WO3 in P-42_1m was studied in GGA-PBE, where its volume per atom equals 14.3 Å³/atom. When WO3 (P21/c) is measured, the volume is 13.24 Å³/atom (diffraction). Cd2SnO4 in Pbam was studied in GGA-PBE, where its energy difference ΔE with respect to the Imma phase equals 2.31 meV atom⁻¹.